Computed values

compound & symmetry & functional & average volume per atom [Å³ per atom] & experimental value \\
\hline
alpha-Ti & - & r²SCAN & 17.3 & volume 17.64 Å³/atom (diffraction) \\
tetragonal Al3Ta2N3O4 & I-4m2 & MACE-MPA-0 (machine-learned potential) & 12.0 & - \\
orthorhombic ordered Sn0.4Si0.6 & Imm2 & optB88-vdW & 26.3 & - \\
ZrGa3 & I4/mmm & r²SCAN & 17.2 & volume 17.21 Å³/atom (diffraction) \\
antifluorite Li2O & - & LAK & 7.8 & volume 8.22 Å³/atom (diffraction) \\
rhombohedral TaAl5 & R-3c & GGA-PBEsol & 16.0 & - \\
hexagonal MoAl5 & P6_322 & optB86b-vdW & 15.3 & volume 15.43 Å³/atom (diffraction) \\
rhombohedral ScNbCo2Sn2 & R3m & GGA-PBEsol & 18.0 & - \\